Experimentally, GaP0.5As0.5 (alloy, F-43m) has a band gap of 2.05 eV. CuPt-ordered Ga2AsP was studied in HSE06, where its calculated band gap equals 1.92 eV.

Within HSE06, Cs2Zn3Te4 in #72 is found to have a calculated band gap of 2.63 eV.

Within r2SCAN, Mg3ZnSe4 in #31 is found to have a calculated band gap of 2.97 eV.

Nb3NiSi3 in #12 was studied in PBEsol, where its calculated band gap equals 0.00 eV.

In experiments on As (Cmce), the band gap is 0.29 eV (quoted from a scanning tunnelling study). alpha-arsenic was studied in optB86b-vdW, where its calculated band gap equals 0.00 eV.

As measured, NiTe2 (P-3m1) has a band gap of 0 eV (a metal, no gap). Within optB86b-vdW, 1T-nickel ditelluride in #164 is found to have a calculated band gap of 0.00 eV.

KLiS2O7 in P-1 was studied in r2SCAN, where its calculated band gap equals 6.51 eV.

Within G0W0 with spin-orbit coupling, Mg3HgTe4 in #121 is found to have a calculated band gap of 2.59 eV.

double perovskite Ba2YSbO6 was studied in DD-r2SCANH with spin-orbit coupling, where its calculated band gap equals 7.01 eV.

Cu2ZnIn2S5 in Cm was studied in HSE06, where its calculated band gap equals 1.19 eV.

Bi2CdTe4 in #166 (spin-restricted) was studied in r2SCAN+rVV10, where its calculated band gap equals 0.68 eV.

Cu2MnSiSe4 in Pmn21 was studied in r2SCAN+rVV10, where its calculated band gap equals 1.29 eV.